First-principles data

Q: What does DFT (PBE) give for MoO9W2 in #65?
A: The enthalpy of formation is -2.06 eV/atom.

Task: estimate the DFT (PBE) result for rock salt lanthanum monoarsenide in #225 (at 1 GPa) (remark: doubtful).
Answer: D(E) averaged from about 0.2 eV below to about 0.2 eV above EF 0.096 states/eV per atom

Task: estimate the DFT (PBEsol) result for Cd3Hg2Se5 in #119 (-3.6% biaxial strain in the (110) plane, other dimensions held).
Answer: E_strained − E_unstrained 28.51 meV/atom and mean in-plane stress (negative in compression) -4.631 GPa

Task: estimate the DFT (PBEsol) result for delafossite AgO2Sc.
Answer: mean atomic volume 13.6 Å³ per atom

Task: estimate the DFT (PBE) result for F2HLi in #166 (+1% biaxial strain in the (0001) plane).
Answer: static relative permittivity 9.7

Task: estimate the rev-vdW-DF2 result for Sn3GeO4 in C2/m (at 4.5 GPa).
Answer: d_max from Ge to its first coordination shell 1.919 Å and volume change -11.53 %

Q: What does MACE-MPA-0 (machine-learned potential) give for HfO6Sr2Ti in #38?
A: The lowest zone-center optical phonon frequency (negative if imaginary) is 69.44 cm⁻¹.

Task: estimate the DFT (PBE) result for C7GeSnV7 in #156.
Answer: mean atomic volume 12.7 Å³ per atom

Task: estimate the MACE-MPA-0 (machine-learned potential) result for Al in Fm-3m.
Answer: mean atomic volume 16.5 Å³ per atom
When it is measured, the volume is 16.41 Å³/atom (diffraction).

Q: What does DFT (PBEsol) give for In2NiTa in #139?
A: The mean atomic volume is 17.4 Å³ per atom.

Task: estimate the DFT (PBEsol) result for CoIrMnSi in #216 (remark: without LO-TO splitting).
Answer: highest-frequency Γ mode without LO–TO splitting 290 cm⁻¹

Task: estimate the MS2 result for a sheet of MoTe2 (+1% biaxial strain in its plane).
Answer: electron affinity 3.89 eV

Q: What does DFT-LDA give for spinel cobalt(II,III) sulfide?
A: The mean atomic volume is 13.5 Å³ per atom.
In the lab, it shows a volume of 14.91 Å³/atom (diffraction).

Q: What does PET-OMat-S (machine-learned potential) give for GeIrPtSi in #6?
A: The bulk elastic modulus is 176 GPa.

Task: estimate the DFT (PBEsol) result for AgAuSn3 in #5 (+1.2% shear strain between [001] and [010]).
Answer: calculated bandgap 0.00 eV

Task: estimate the DFT (r2SCAN) result for face-centered cubic platinum.
Answer: density of states at the Fermi level 1.926 states/eV per atom and average electron speed at the Fermi level 4.076 10⁵ m/s

Task: estimate the SevenNet-l3i5 (machine-learned potential) result for MoSiC2 in P-4m2 (remark: doubtful: it relaxed to a cell whose proportions differ from the given one's by over 8%).
Answer: enthalpy of formation 0.33 eV/atom

Q: What does DFT (r2SCAN) give for CdZnO2 in R-3m (on the lattice of MgZnO2)?
A: The effective mass of electrons is 0.23 m₀.

Task: estimate the r2SCAN+rVV10 result for MoGeSi in I4mm (+1.5% biaxial strain in the (001) plane) (remark: doubtful).
Answer: D(E) averaged from about 0.2 eV below to about 0.2 eV above EF 0.081 states/eV per atom

Q: What does DFT (PBEsol) give for O8ScSi2Ta in #119 (+1.5% biaxial strain in the (110) plane) (remark: doubtful)?
A: The harmonic average of the effective mass of holes over crystal directions is 2.384 m₀.

Task: estimate the DFT (PBE) result for MgSi2 in #166 (+0.8% uniaxial strain along [0001]).
Answer: calculated bandgap 0.00 eV

Q: What does RPBE give for cubic aluminium antimonide (+3% biaxial strain in the (111) plane)?
A: The mean atomic volume is 32.3 Å³ per atom.
When unstrained AlSb (F-43m) is measured, the volume is 28.86 Å³/atom (diffraction).

Task: estimate the DFT (PBEsol) result for FeRuV2 in #123 (+0.8% biaxial strain in the (100) plane).
Answer: mean atomic volume 12.4 Å³ per atom

Q: What does r2SCAN+rVV10 give for Hf2Se6Zr in #162?
A: The mean atomic volume is 25.4 Å³ per atom.